Formula  Space group  Case  Method  Remark  Result  experimental value
O₆PbSrTi₂  Imm2, no. 44  -  LDA+U  -  CBM effective mass 0.84 mₑ  -
Ag₃Au₃Sn₂  Amm2, no. 38  (001) plane strained biaxially by -1.2%  MACE-MPA-0 (machine-learned potential)  -  V/N 19.5 A^3/atom  -
Li2TaNbO6  R-3  +1.5% uniaxial strain along [11-20]  MACE-MPA-0 (machine-learned potential)  -  V/N 11.1 A^3/atom  -
Al₄C₂Si  R3m, no. 160  -  r2SCAN  -  ΔH_f 0.15 eV atom⁻¹  -
CoCuNi₂  Cmmm, no. 65  -  LDA  -  V/N 10.2 A^3/atom  -
Au₄MnO₄  I-42m, no. 121  [001] axis strained uniaxially by +0.75%  MACE-MPA-0 (machine-learned potential)  -  strain energy per atom 0.111 meV per atom; uniaxial stress (tension positive) 0.291 GPa  -
ordered HgS₀.₆Se₀.₂Te₀.₂  Imm2, no. 44  -  PET-OMat-S+D3(BJ) (machine-learned potential)  -  ΔH_f -0.15 eV atom⁻¹  -
NbRu2Al  P4/mmm  +1.2% uniaxial strain along [100]  MACE-MPA-0 (machine-learned potential)  -  strain energy per atom 2.089 meV per atom; uniaxial stress (tension positive) 3.673 GPa  -
ordered Sn₀.₅Ge₀.₂₅Si₀.₂₅  P-4m2, no. 115  P = 6 GPa  LDA  -  calculated minimum direct energy gap 0.423 eV  -
otavite (cadmium(II) carbonate)  -  (10-10) plane strained biaxially by -3.6%  PBE  -  lowest zone-centre optic mode frequency (negative when imaginary) 80.17 cm^-1; mean high-frequency relative permittivity 3.350; directionally averaged long-wavelength refractive index 1.830  unstrained CdCO3 (calcite type, R-3c): refractive index 1.607 (at 589 nm, along c)
AgCo₂Pd  P2/m, no. 10  -  PET-OMat-S (machine-learned potential)  -  bulk elastic modulus 147 GPa  -
NbO₆Sr₂Ti  P4/mmm, no. 123  -  PBEsol  -  V/N 12.4 A^3/atom  -
ordered NiGe₀.₂₅Si₀.₇₅  Pm, no. 6  -  MACE-MPA-0 (machine-learned potential)  -  V/N 12.5 A^3/atom  -
AsIn₆P₄Sb  Cm, no. 8  -  PET-OMAD-S+D3(BJ) (machine-learned potential)  -  lowest zone-centre optic mode frequency (negative when imaginary) 42.69 cm^-1  -
In3Al4P3As4  R3m  -  PBEsol  -  hole eff. mass (directional harmonic avg.) 0.203 mₑ  -
ReRu  P3m1, no. 156  (0001) plane strained biaxially by +3%  LDA (VWN)  -  N(E) within ~0.2 eV of E_F 0.768 states/eV per atom  -
Hf₂S₆Ti  C2/m, no. 12  (001) plane strained biaxially by -2%  r2SCAN+D3(BJ)  doubtful  CBM effective mass 0.60 mₑ  -
BC₂O  Pmm2, no. 25  -  PBEsol  -  N(E) within ~0.2 eV of E_F 0.164 states/eV per atom; ⟨v_F⟩ 6.242 10⁵ m/s  -
ordered Ge₀.₄Si₀.₆  R3m, no. 160  (0001) plane strained biaxially by +2%  PBEsol  -  c lattice constant 47.42 Å; density 3.509 g/cm^3; average distance from each atom to its closest neighbor 2.390 Å; shortest Ge–neighbor distance in the first coordination shell 2.402 Å; maximum distance from Ge to its first-shell neighbors 2.456 Å; strain component in the direction normal to (0001) -0.793 %  -
ordered Ba₀.₅Sr₀.₅Hf₀.₅Zr₀.₅O₃  P2/m, no. 10  P = 2 GPa  HSE06@PBE  -  calculated band gap 5.20 eV  -
As₅Ga₆P  P3m1, no. 156  -  PBEsol  -  V/N 22.2 A^3/atom  -
LiCH₃O₃  Pna2₁, no. 33  (001) plane strained biaxially by -1%  PBE+D3(BJ)  -  lowest zone-centre optic mode frequency (negative when imaginary) 51.12 cm^-1  -
Pt6GeSi2  P-6  -  r2SCAN  -  cell parameter a 6.535 Å; c lattice constant 3.616 Å; density 16.13 g/cm^3; average distance from each atom to its closest neighbor 2.457 Å  -
ordered Hf₀.₅Zr₀.₅In₃  I4mm, no. 107  -  PBEsol  -  ΔH_f -0.22 eV atom⁻¹  -
Sr4Cr6TeO16  C2  -  PBE+U  -  cell parameter a 13.97 Å; lattice constant b 9.631 Å; c lattice constant 9.920 Å; ∠(a, c) of the conventional cell 134.4 °  -
rutile (titanium(IV) oxide)  -  (001) plane strained biaxially by +2.4%  HSE03  -  calculated minimum direct energy gap 3.066 eV  unstrained TiO2 (rutile, P42/mnm): smallest direct gap 3.2 eV
NbO₆Pb₂Zr  P4/mmm, no. 123  [001] axis strained uniaxially by +1%  PBEsol  -  calculated band gap 0.00 eV  -
rock salt boron monophosphide  -  -  PET-OMat-S (machine-learned potential)  -  V/N 9.7 A^3/atom  BP (F-43m): volume 11.77 Å³/atom (diffraction)
GeHfO₈Si₂  Pmmm, no. 47  [100] axis strained uniaxially by +2.4%  PET-OMAD-S (machine-learned potential)  -  V/N 9.6 A^3/atom  -
Hf3Zr2N5  R-3m  -2% uniaxial strain along [1-100]  PBEsol  -  N(E) within ~0.2 eV of E_F 0.317 states/eV per atom; strain energy per atom 5.282 meV per atom; uniaxial stress (tension positive) -7.460 GPa  -
BaCr2F10  Fmm2  -  PBE+U  -  total magnetic moment per atom 0.31 μ_B/atom  -
MnO₆RuSr₃  R-3c, no. 167  -  r2SCAN  -  total magnetic moment per atom 0.27 μ_B/atom  -